DFT results

Crystal, Symmetry, System, Theory, Remark, Result, measured
SrN6, Fddd, "neutral N vacancy (3-fold site), 56-atom cell", HSE06, -, computed widest gap near the Fermi level 3.591 eV; computed gap between filled and empty levels 1.421 eV; net spin moment of the cell 1 μB; largest spin moment on one atom 0.210 μB, -
hexagonal GeSb4Te7, "P-3m1, #164", -, sX-LDA, -, computed widest gap near the Fermi level 0.332 eV; computed gap between filled and empty levels 0.332 eV, "GeSb4Te7 (amorphous): optical gap 0.5 eV (film, optical transmission)"
KSbO3, "Fd-3m, #227", "As on the Sb site, 1/8 substitution", r²SCANh, -, computed widest gap near the Fermi level 2.537 eV; computed gap between filled and empty levels 2.537 eV, -
Sr2V2O7, C2/m, "Ta substituting for V, 1 in 6", HSE12s, -, computed widest gap near the Fermi level 5.358 eV; computed gap between filled and empty levels 5.358 eV, "undoped Sr2V2O7 (P-1): band gap 2.97 eV (powder, UV-visible absorption edge)"
Cd2SnSiO6, "R3, #146", -, r²SCAN, -, computed widest gap near the Fermi level 2.315 eV; computed gap between filled and empty levels 2.315 eV, -
ZrMo2O8, "C2/c, #15", "Sc on the Zr site, 1/4 substitution", HSE12, -, computed widest gap near the Fermi level 4.057 eV; computed gap between filled and empty levels 0.179 eV; net spin moment of the cell 1 μB; largest spin moment on one atom 0.321 μB, -
RbCN5O2, "P1, #1", "Sr on the Rb site, 1/4 substitution", r²SCAN50, doubtful: the cell isn't fully relaxed, computed widest gap near the Fermi level 4.492 eV; computed gap between filled and empty levels 4.492 eV; net spin moment of the cell 1 μB; largest spin moment on one atom 0.307 μB, -
SnGe2Si2, "P-1, #2", -, revPBE0, -, computed widest gap near the Fermi level 1.458 eV; computed gap between filled and empty levels 1.458 eV, -
Cu2MnSiS4, "I-42m, #121", "neutral Cu antisite on the Si site, supercell size: 32 atoms", r²SCAN+rVV10, -, computed widest gap near the Fermi level 0.537 eV; computed gap between filled and empty levels 0.000 eV, -
ZrGeO4, I41/a, "Pd substituting for Ge, 1 in 4", PBEsol, -, computed widest gap near the Fermi level 1.389 eV; computed gap between filled and empty levels 1.389 eV, -
Sr2SnO4, "P4_2/ncm, #138", "Ta on the Sn site, 1/4 substitution", r²SCAN, doubtful: the cell isn't fully relaxed, computed widest gap near the Fermi level 3.506 eV; computed gap between filled and empty levels 0.000 eV, "undoped Sr2SnO4 (Cmce): optical gap 4.6 eV (roughly, at an unstated temperature, by optical absorption)"
HfZrTiS6, -, two-dimensional crystal, HSE06, -, computed widest gap near the Fermi level 1.541 eV; computed gap between filled and empty levels 1.541 eV, -
AgIn3P2Se2, "P-4m2, #115", "Tl on the In site (next to 4 P), 1/12 substitution", r²SCAN, -, computed widest gap near the Fermi level 0.322 eV; computed gap between filled and empty levels 0.322 eV, -
SnB2TiO6, R-3, "Zr substituting for Ti, 1 in 4", HSE06, "doubtful: the cells may differ in a second way, such as a distortion that only some of them made, so their differences needn't come from the stated change", computed widest gap near the Fermi level 3.584 eV; computed gap between filled and empty levels 3.584 eV, -
Ga2S2Te, "I4_1md, #109", "Ta on the Ga site, 1/16 substitution", r²SCAN, -, computed widest gap near the Fermi level 1.158 eV; computed gap between filled and empty levels 0.827 eV, -
Zr3GeO8, "I-42m, #121", "Mo on the Ge site, 1/4 substitution", HSE06, doubtful, computed widest gap near the Fermi level 3.184 eV, -